Compound & Space group & Case & Theory & Remark & Result & expt. \\
\hline
TiPtGa & P6$_3$/mmc & - & DFT-HSE06 & - & volume 15.1 Å³/atom & - \\
β-Ga$_2$O$_3$ & C2/m & - & DFT-PBEsol & - & shortest distance from Ga to another atom 1.840 Å & - \\
TiMoS$_2$Se$_2$ & P3m1 & +1.5% uniaxial strain along [11-20] & r²SCAN+rVV10 & - & density of states within about 0.2 eV of the Fermi level 0.254 states/eV per atom & - \\
CoNi$_2$Cu$_3$Al$_6$ & Pm & - & PET-OMat-S (machine-learned potential) & - & shear modulus (Hill average) 58.77 GPa; Young's modulus (Hill average) 154.5 GPa; Poisson's ratio (Hill average) 0.315; longitudinal speed of sound in a polycrystal 6.093 km/s; transverse speed of sound in a polycrystal 3.170 km/s; elastic Debye temperature 454.9 K & - \\
HfNi4S4 & I-42m & +0.5% biaxial strain in the (110) plane & DFT-r2SCAN & - & volume 16.5 Å³/atom & - \\
Ta$_5$Mn$_4$Co & P4/mmm & - & PET-OMat-S (machine-learned potential) & - & bulk modulus 223 GPa & - \\
Pb$_4$Sn$_3$S$_6$Se & Cm & at 2 GPa & DFT-r2SCAN & - & volume 25.4 Å³/atom & - \\
MnCo$_5$Tl$_6$ & Cmmm & - & PET-OMat-S (machine-learned potential) & - & volume 16.6 Å³/atom & - \\
PdNi4Cu4In3 & P3m1 & at 6 GPa & DFT-r2SCAN & - & lattice constant a 4.176 Å; lattice constant c 10.38 Å; density 9.953 g/cm³; mean distance to the nearest neighbour 2.507 Å; shortest distance from In to its first shell of neighbours 2.456 Å; longest distance from In to its first shell of neighbours 3.064 Å & - \\
BaSn$_5$ & P6/mmm & - & mBEEF & doubtful & density of states within about 0.2 eV of the Fermi level 0.403 states/eV per atom & - \\
La$_4$Ag$_5$Au & Amm2 & - & PET-MAD-S 1.6 (machine-learned potential) & - & bulk modulus 54 GPa & - \\
Nb$_2$Sn & I4/mmm & - & DFT-PBEsol & - & elastic Debye temperature 385.3 K & - \\
V$_2$Zr$_3$S$_3$Se$_7$ & P3m1 & - & v2-sregTM & - & net magnetic moment 0.15 μB/atom & - \\
Fe$_2$CoPd & I4/mmm & on the lattice of Fe2CoNi & DFT-r2SCAN & - & calculated band gap 0.00 eV & - \\
BaCdAsF & P4/nmm & - & DFT-r2SCAN & - & calculated smallest direct gap 1.305 eV & - \\
B1 ZrN & - & - & MACE-MPA-0 (machine-learned potential) & - & bulk modulus 250 GPa & bulk modulus 248 GPa \\
Pu$_2$O$_2$S & P-3m1 & +1.6% uniaxial strain along [0001] & HSE12s & - & calculated band gap 1.40 eV & - \\
Cr$_2$TiW$_2$N$_5$ & P3m1 & +2% biaxial strain in the (0001) plane & OFR2 & - & density of states within about 0.2 eV of the Fermi level 0.510 states/eV per atom; spin polarisation near the Fermi level 62.75 %; largest spin moment on one atom 1.575 μB & - \\
Mg$_3$Cd$_2$ZnO$_6$ & P3m1 & - & MACE-MPA-0+D3(BJ) (machine-learned potential) & - & volume 13.3 Å³/atom & - \\
Zn3SnCd6S2Te8 & P1 & - & DFT-r2SCAN & - & formation energy -0.52 eV/atom & - \\
RuNiCo$_6$ & Pmm2 & - & BEEF-vdW & - & density of states within about 0.2 eV of the Fermi level 1.051 states/eV per atom; spin polarisation near the Fermi level -28.84 %; largest spin moment on one atom 1.648 μB & - \\
α-SrAl$_2$O$_4$ & - & -1% biaxial strain in the (010) plane & DFT-r2SCAN & - & lattice constant a 5.116 Å; lattice constant b 8.884 Å; lattice constant c 8.368 Å; density 3.597 g/cm³; mean distance to the nearest neighbour 1.857 Å; shortest distance from O to its first shell of neighbours 1.737 Å & SrAl2O4 (P21): a = 8.444, b = 8.822, c = 5.16 Å (298 K, powder diffraction, on the paper's own axes) \\
La2Ag3Al & Fmmm & - & DFT-PBEsol & - & density of states within about 0.4 eV of the Fermi level 0.738 states/eV per atom & - \\
BaAg$_2$GeSe$_3$S & Cm & +0.75% biaxial strain in the (010) plane & PET-MAD-S 1.6 (machine-learned potential) & - & volume 26.4 Å³/atom & - \\
CaSb & P6$_3$/mmc & - & DFT-r2SCAN & doubtful: the k-mesh, or the interpolation on it, may be too coarse & lattice constant c 6.565 Å; density 4.119 g/cm³; mean distance to the nearest neighbour 3.216 Å; shortest distance from Ca to its first shell of neighbours 3.216 Å; longest distance from Ca to its first shell of neighbours 3.216 Å & - \\
CaPd3Ge & Imma & - & PET-OMat-S (machine-learned potential) & without LO-TO splitting & highest zone-center phonon frequency 278 cm-1 & - \\
C26H26S2 & P-1 & at 3 GPa & r²SCAN+rVV10 & doubtful & mean electron effective mass 2.28 m_e & - \\
AgBi & Cmcm & on the lattice of AgSn & DFT-r2SCAN & - & density of states within about 0.2 eV of the Fermi level 0.373 states/eV per atom; mean Fermi velocity 10.78 10⁵ m/s & - \\
Pb$_6$S$_2$SeTe$_3$ & Pmmm & -1.5% biaxial strain in the (001) plane & PET-OMat-S (machine-learned potential) & - & energy relative to the unstrained cell 3.598 meV/atom; mean in-plane stress, positive in tension -1.218 GPa & - \\
CsRbPdSe$_2$ & C2/m & C2/m order with 36% unlike pairs & r²SCAN+SOC & doubtful: it includes the strain energy of another functional's geometry & formation energy -1.05 eV/atom & - \\
InGaNSb & P3m1 & at 3 GPa & DFT-r2SCAN & - & lattice constant a 3.377 Å; lattice constant c 15.99 Å; density 6.735 g/cm³; mean distance to the nearest neighbour 2.319 Å; shortest distance from Ga to its first shell of neighbours 1.884 Å; longest distance from Ga to its first shell of neighbours 2.048 Å & - \\
Fe$_3$Ni & Immm & at 2 GPa & optB88-vdW & - & density of states within about 0.2 eV of the Fermi level 1.189 states/eV per atom; mean Fermi velocity 2.467 10⁵ m/s; spin polarisation near the Fermi level -37.38 %; largest spin moment on one atom 2.493 μB & - \\